Simulation summary

NiAl3 (nickel trialuminide) [Pmmm] (-1.6% equibiaxial strain in (001)) was studied in r²SCAN, where its lowest zone-center optical phonon frequency (negative if imaginary) equals 147.2 cm⁻¹.
Hf2WV2Se10 [P-3m1] was studied in DFT-LDA, where its DOS within ~0.4 eV of EF equals 0.501 states/eV per atom, its spin polarisation of the electronic states near the Fermi level equals 10.11 % and its maximum site-projected spin moment equals 0.660 μB.
InBi (indium bismuthide) [P4/nmm] (+1% axial strain in the [110] direction) was studied in r²SCAN, where its avg. transverse strain εT equals -0.444 %.
Within optPBE-vdW, NiAgSn2 [P21/m] (-4.5% uniaxial strain along [010]) is found to have a DOS within ~0.2 eV of EF of 0.372 states/eV per atom.
BaRh2Sn [P63/mmc] was studied in HSE, where its atomic volume equals 24 Å^3/atom.
Within r²SCAN, In8AlGaP6As4 [C2] is found to have a density of 4.861 g cm⁻³, an average nearest-neighbour interatomic distance of 2.534 Å, an a of 5.889 Å, a unit-cell edge length b of 29.57 Å, a lattice parameter c of 5.889 Å and a ∠(a, c) of the conventional cell of 90.15 degrees.
Within r²SCAN, RuNi4Al5 [P3m1] (at 2 GPa) is found to have a DOS within ~0.2 eV of EF of 0.628 states/eV per atom.
Experiment gives C3H8ClNO4 (P21/c) at ambient pressure a volume of 9.71 Å³/atom (293 K, diffraction). C3H8ClNO4 [P21/c] (at 2 GPa) was studied in rVV10, where its atomic volume equals 8 Å^3/atom.
Within PET-MAD-S 1.6 (machine-learned potential), Ag3GeF7 [R3m] is found to have a Voigt–Reuss–Hill shear modulus of 15.87 GPa, a VRH-averaged elastic modulus E of 43.99 GPa, a stiffness matrix element C11 of 92.91 GPa, a stiffness matrix element C12 of 51.87 GPa, a stiffness matrix element C13 of 52.82 GPa and a stiffness matrix element C33 of 81.58 GPa.
As measured, C7H9NO6S (P-1) at ambient pressure has a volume of 9.66 Å³/atom (293 K, diffraction). Within r2SCAN+D3(BJ), C7H9NO6S [P-1] (at 0.5 GPa) is found to have an atomic volume of 9 Å^3/atom.
Within r²SCAN, ScPtCo2 [P4/mmm] is found to have a DOS within ~0.2 eV of EF of 0.464 states/eV per atom, a mean carrier speed at the Fermi energy of 3.610 10⁵ m/s, a spin polarisation of the electronic states near the Fermi level of -73.64 %, a Voigt–Reuss–Hill shear modulus of 68.25 GPa, a VRH-averaged elastic modulus E of 178.7 GPa and a stiffness matrix element C11 of 231.3 GPa.
Within HSE, AgAuGa2S8 [P-1] is found to have a calculated band gap of 0.0 eV.
ZrCd2 [I41/amd] was studied in PET-OMat-S (machine-learned potential), where its lowest zone-center optical phonon frequency (negative if imaginary) equals 50.87 cm⁻¹.
Within DFT-LDA, ordered Al0.5Ga0.5N [P3m1] is found to have an atomic volume of 11 Å^3/atom.
Within GGA-PBEsol, AuAg4CuSn4 [Pm] (+0.5% equibiaxial strain in (100)) is found to have an atomic volume of 21 Å^3/atom.
Within vdW-DF2, B5Al3PSb7 [Pmm2] (-2.4% axial strain in the [100] direction) is found to have a DOS within ~0.4 eV of EF of 0.092 states/eV per atom.